Calculated properties

Crystal & Space group & System & Functional & Remark & Result & observed \\
\hline
B2 TiAu & - & at 5 gigapascals & r2SCAN+SOC & - & net magnetic moment 0.54 μB/atom & - \\
Mn6Ge2P & P-62m & FM spin arrangement & PBEsol+SOC & - & density of states within about 0.2 eV of the Fermi level 0.787 states/eV per atom; largest spin moment on one atom 2.636 μB; largest orbital moment on one atom, in size 0.020 μB & - \\
Zr3NO & R-3 & [1-100]–[0001] shear strain: +3.38% & HSE06 & - & density of states within about 0.2 eV of the Fermi level 0.326 states/eV per atom & - \\
Zr2CoNiSi2 & C2/m & under uniaxial strain of +1.5% in the [100] direction, other dimensions fixed & HSE12s & - & calculated band gap 0.00 eV & - \\
NbW3S3Se5 & P3m1 & -2% biaxial strain in the (0001) plane & r2SCAN-L & - & density of states within about 0.4 eV of the Fermi level 0.277 states/eV per atom & - \\
In2Cu3SnSb3 & Cm & under uniaxial strain of +3% in the [010] direction & PBEsol & doubtful & density of states within about 0.2 eV of the Fermi level 0.441 states/eV per atom; energy relative to the unstrained cell 1.516 meV/atom & - \\
YCuSTe & P21/c & [010]–[100] shear strain: +1.5% & PBEsol & - & calculated smallest direct gap 0.498 eV & - \\
InSbO2 & R-3m & - & SevenNet-l3i5 (machine-learned potential) & - & formation energy -1.24 eV/atom & - \\
TiV2NiSi2 & R-3m & - & PBEsol & - & formation energy -0.05 eV/atom & - \\
Lu3S4 & I-43d & - & MACE-MPA-0 (machine-learned potential) & - & longitudinal speed of sound in a polycrystal 3.978 km/s; transverse speed of sound in a polycrystal 2.107 km/s; elastic Debye temperature 261.4 K & - \\
Si2H2Cl4 & P21/c & under uniaxial strain of +1.5% in the [001] direction, other dimensions fixed & MS-PBEl & doubtful & hole mass (harmonic mean over directions) 7.326 m_e & - \\
RbB3S5 & P1 & - & r2SCAN50 & - & calculated smallest direct gap 6.260 eV & - \\
AgZn5 & Cmmm & - & HSE06 & - & volume 15.3 Å³/atom & - \\
MgHg3S2Se2 & R3m & - & r²SCAN & - & lattice constant a 4.253 Å; lattice constant c 41.33 Å; density 6.527 g/cm³; mean distance to the nearest neighbour 2.563 Å; shortest distance from Hg to its first shell of neighbours 2.573 Å; longest distance from Hg to its first shell of neighbours 2.684 Å & - \\
C9H6FeO8 & P-1 & at 1.5 GPa & r2SCAN+rVV10 & - & calculated smallest direct gap 2.613 eV & - \\
AgFe2SbTe4 & Aem2 & (001) biaxial strain, ε = +2.4% & PBEsol & - & longest distance from Fe to its first shell of neighbours 2.560 Å; strain normal to the (001) plane -3.657 % & - \\
dimagnesium titanate & I-42d & - & rigid-ion Morse (force field) & - & volume 12.8 Å³/atom & - \\
AgTeO3 & P21/m & - & B1WC & - & calculated band gap 2.38 eV & - \\
Zr3Ni2Cu & Cmmm & - & PBEsol & - & volume 16.2 Å³/atom & - \\
Mo4GaTe4Se4 & F-43m & -1.5% biaxial strain in the (001) plane & PBEsol & doubtful: the smearing may have much effect on the result & net magnetic moment 0.04 μB/atom & - \\
Zr4HfTaMo2C8 & C2/m & +2% biaxial strain in the (001) plane, other dimensions held & BEEF-vdW & - & calculated band gap 0.00 eV & - \\
NbW5Mo6 & Immm & - & r2SCAN+rVV10 & - & density of states within about 0.4 eV of the Fermi level 0.454 states/eV per atom & - \\
tetragonal perovskite strontium hafnium oxide & - & - & MACE-MPA-0 (machine-learned potential) & - & volume 13.9 Å³/atom & - \\
Rb2PuO2Cl4 & C2/m & - & mBEEF & - & volume 27.8 Å³/atom & volume 26.12 Å³/atom (100 K, diffraction) \\